Calculated properties

Ta3Zn in Pm-3n | r²SCAN | N(E) within ~0.4 eV of EF 1.164 states/eV per atom
yttrium platinum borocarbide in I4/mmm | HISS+SOC | N(E) within ~0.4 eV of EF 0.239 states/eV per atom
UPS in P4/nmm | PBEsol+SOC (remark: doubtful) | N(E) within ~0.4 eV of EF 1.381 states/eV per atom | largest local spin magnetic moment μ_spin 1.232 μ_B | maximum absolute site-resolved orbital moment m_orb 1.569 μ_B; vs measured: ordered moment 1.6 μB (ZrSiS type, for U)
VFeNi2 in P4/mmm | PBEsol (remark: doubtful) | N(E) within ~0.4 eV of EF 0.831 states/eV per atom | spin polarisation of the electronic states near the Fermi level -57.53 % | largest local spin magnetic moment μ_spin 1.404 μ_B | magneto-crystalline anisotropy energy per atom (positive values indicate an easy axis) -0.002 meV/atom | uniaxial magnetocrystalline anisotropy constant Ku (positive for easy axis) -0.028 MJ/m³ | orbital magnetic moment of the most magnetic element 0.045 μ_B
LaNiSiN in P4/nmm | HSE06 | N(E) within ~0.4 eV of EF 0.337 states/eV per atom
Cu6TiIn in P2_1/m, 2 + 2 superlattice | HSE06 | N(E) within ~0.4 eV of EF 0.317 states/eV per atom
NiAuCuIn in P42/mmc | LDA | N(E) within ~0.4 eV of EF 0.419 states/eV per atom
Sc2Ag2Cu2InGa in P-4m2, 3 + 3 superlattice | r²SCAN | N(E) within ~0.4 eV of EF 0.348 states/eV per atom
Heusler TaCo2Al | v2-sregTM | N(E) within ~0.4 eV of EF 0.249 states/eV per atom | spin polarisation of the electronic states near the Fermi level 94.87 % | largest local spin magnetic moment μ_spin 1.077 μ_B; vs measured: ordered moment 0.75 μB (for Co)
Zr3Ta3AlIr in R3, 1 + 1 superlattice | HSE03 | N(E) within ~0.4 eV of EF 0.539 states/eV per atom
HfTiAg2 in P4mm, 1 + 1 superlattice | r2SCAN-L (remark: doubtful: the average over energy may be far from the value at the Fermi level itself, and can even change the other way) | N(E) within ~0.4 eV of EF 0.520 states/eV per atom
Ga2PSb in C2/m | PBEsol | N(E) within ~0.4 eV of EF 0.408 states/eV per atom
Ta2Te2Se3S3 in C2, 2 + 2 superlattice | HSE12 | N(E) within ~0.4 eV of EF 0.225 states/eV per atom
NbIr3 in P6_3/mmc | mBEEF | N(E) within ~0.4 eV of EF 0.362 states/eV per atom
NdHg in Pm-3m | PBEsol | N(E) within ~0.4 eV of EF 3.504 states/eV per atom | spin polarisation of the electronic states near the Fermi level 83.11 % | largest local spin magnetic moment μ_spin 3.248 μ_B
hcp lutecium | r²SCAN | N(E) within ~0.4 eV of EF 1.468 states/eV per atom
RuWO4 in Cmmm, 1 + 1 superlattice | LDA | N(E) within ~0.4 eV of EF 0.509 states/eV per atom
Mn2FeIr2CoAl2 in P-4m2 | LDA | N(E) within ~0.4 eV of EF 0.755 states/eV per atom | spin polarisation of the electronic states near the Fermi level 72.73 % | largest local spin magnetic moment μ_spin 2.835 μ_B
TaCuNiPd in P2_1/m, 1 + 1 superlattice | MS-PBEl | N(E) within ~0.4 eV of EF 0.561 states/eV per atom
Cu2Al3 in P-3m1 | LDA | N(E) within ~0.4 eV of EF 0.270 states/eV per atom
Sc2C in P-3m1 | HSE06 | N(E) within ~0.4 eV of EF 0.539 states/eV per atom
LuNiAl2 in Cmcm | r²SCAN | N(E) within ~0.4 eV of EF 0.389 states/eV per atom
SrAu2Sn2 in P4/nmm | r²SCAN | N(E) within ~0.4 eV of EF 0.401 states/eV per atom
NaPoSeS in P2/c, 2 + 2 superlattice | HSE06 (remark: doubtful) | N(E) within ~0.4 eV of EF 0.186 states/eV per atom